Calculated properties

Formula & Space group & Theory & Remark & Result & expt. \\
\hline
trippkeite (CuAs2O4) & - & BLYP & it relaxed far from the starting structure; the highest polar mode's & zone-center transverse-optic mode frequency ω_TO 695 cm-1 & - \\
perovskite SmCrO3 & - & PBE+D3 & - & compressional wave velocity v_p 6.50 km s⁻¹; shear-wave speed 3.52 km s⁻¹; T_Debye 520 K & - \\
rhombohedral perovskite PrAlO3 & - & r2SCAN+D4 & - & formation enthalpy -3.62 eV/atom & - \\
W5Si3-type Cr5Si3 & - & revTPSS & - & formation enthalpy -0.37 eV/atom & formation enthalpy -270 kJ/mol \\
potassium tantalum oxide (KTaO3) & Pm-3m, no. 221 & PBE0 & - & bulk modulus B 213 GPa & bulk modulus 230 GPa \\
CaGeO3 perovskite & Pnma & vdW-DF3-opt2 & - & bulk modulus B 177 GPa & bulk modulus 194 GPa (GdFeO3-type perovskite, isothermal, from high-pressure compression) \\
CeSn3 intermetallic & Pm-3m, no. 221 & AM05 & - & mean atomic volume 24.9 Å3/atom & volume 26.14 Å³/atom (diffraction) \\
zero-dimensional perovskite Cs4PbBr6 & R-3c, no. 167 & B3LYP & - & NAC-corrected ω_max at Γ 117 cm-1 & - \\
Tl6SeI4 & P4/mnc, no. 128 & revPBE & it relaxed far from the starting structure & mean atomic volume 48.7 Å3/atom & volume 37.04 Å³/atom (diffraction) \\
Bi2O2Se & I4/mmm, no. 139 & AM05 & - & mean atomic volume 18.3 Å3/atom & volume 18.49 Å³/atom (diffraction) \\
LaPO4 & P21/c, no. 14 & PBE & - & mean atomic volume 13.2 Å3/atom & volume 12.66 Å³/atom (diffraction) \\
ZrSiS & P4/nmm, no. 129 & LAK & - & elastic stiffness c33 156 GPa; elastic stiffness c44 90.1 GPa; elastic stiffness c66 124 GPa & - \\